Calculated properties

Q: What does DD-RSH-CAM give for β-PbO (space group Pbcm) (+2.4% biaxial strain in the (100) plane)?
A: The calculated E$_{g}$ (direct) is 3.640 eV.
Measurements on unstrained PbO (P4/nmm) find a smallest direct gap of 2.84 eV (300 K, optical absorption).

Task: estimate the GW (G0W0@r2SCAN) result for MgNa$_{2}$SnS$_{4}$ (magnesium sodium tin sulfide) (space group P-42m, tetragonal) (lattice parameters set to MgAg$_{2}$SnS$_{4}$ values).
Answer: calculated energy band gap 3.84 eV

Task: estimate the mTASK result for intermetallic LaCoZn$_{3}$ (space group Pm-3m, cubic) (at a pressure of 10 GPa).
Answer: density of states within about 0.2 eV of the Fermi energy 0.502 states/eV per atom and largest atomic spin magnetic moment 1.309 Bohr magnetons

Task: estimate the r²SCAN result for ScIrCoSi (space group F-43m).
Answer: C$_{12}$ 147.0 GPa, C$_{44}$ 84.87 GPa, largest atomic spin magnetic moment 1.255 Bohr magnetons, Voigt-Reuss-Hill Poisson ratio ν$_{VRH}$ 0.322, speed of sound (longitudinal, polycrystalline) 5.502 km s⁻¹ and polycrystalline transverse sound velocity 2.818 km s⁻¹

Q: What does LDA give for ordered Cd$_{0.75}$Hg$_{0.25}$S (space group Amm2, orthorhombic) (under biaxial strain of -1.5% in the (010) plane)?
A: The mean atomic volume is 24.7 Å³ per atom.

Task: estimate the PET-OMAD-S (machine-learned potential) result for In$_{6}$AlAs$_{5}$Sb$_{2}$ (space group R3m, rhombohedral) (remark: without LO-TO splitting).
Answer: highest Γ-point phonon frequency 314 1/cm

Task: estimate the PBEsol result for LuCu2Al3 (space group P6/mmm).
Answer: bulk modulus B 110 GPa

Task: estimate the rev-vdW-DF2 result for VFeNi2 (space group P4/mmm) (-0.5% biaxial strain in the (001) plane) (remark: doubtful).
Answer: density of states within about 0.2 eV of the Fermi energy 0.801 states/eV per atom, average Fermi velocity 1.842 10⁵ m/s, spin polarisation near the Fermi level -81.10 % and largest atomic spin magnetic moment 1.308 Bohr magnetons